* Ti5Si3 (P63/mcm): r2SCAN zero-point lattice expansion ΔV/V 0.50 % of volume, volume V at T = 300 K 15.47 Å³/atom, density at 300 K 4.34 g cm⁻³, static bulk modulus 146 GPa, bulk modulus at 0 K 144 GPa, bulk modulus at 300 K 142 GPa [lab value: volume 15.57 Å³/atom (diffraction), density 4.32 g/cm³ (hexagonal, X-ray density), bulk modulus 140 GPa (single crystal, Hill average of elastic constants measured by resonance)]
* rhombohedral GaZnPS (R3m), at 300 K: r2SCAN third-order force as a percentage of the second-order force for classical thermal displacements 17, 100 × τ_4ph⁻¹/τ_total⁻¹ for heat-carrying modes 10, tunnelling contribution as a percentage of thermal conductivity 0.00